First-principles data

pyrochlore Lu2Ge2O7 (space group Fd-3m)
functional: r2SCAN+U
atomic volume: 11 Å³/atom
observed: Lu2Ge2O7 (P41212): volume = 12.43 Å³/atom (diffraction)

trigonal barium titanium niobium oxide (Ba8Ti3Nb4O24) (space group P3m1)
functional: r2SCANh
atomic volume: 14 Å³/atom

rhombohedral lithium bismuth nickel oxide (Li2BiNi3O8) (space group R-3)
functional: r2SCAN+U
atomic volume: 11 Å³/atom

orthorhombic strontium gallium phosphide (SrGaP) (space group Cmcm)
functional: r2SCAN
atomic volume: 25 Å³/atom

orthorhombic gold silicide (AuSi) (space group Cmcm)
functional: PBEsol
atomic volume: 22 Å³/atom

tetragonal Hg2GeSiAs4 (space group I-4)
functional: r2SCAN+rVV10
atomic volume: 24 Å³/atom

monoclinic barium tantalum oxide (Ba4Ta2O9) (space group C2/c)
functional: HSE06
atomic volume: 17 Å³/atom
observed: Ba4Ta2O9 (P63/m): volume = 17.83 Å³/atom (diffraction)

tetragonal Ga2SiSe (space group I-42d)
functional: r2SCAN+rVV10
atomic volume: 23 Å³/atom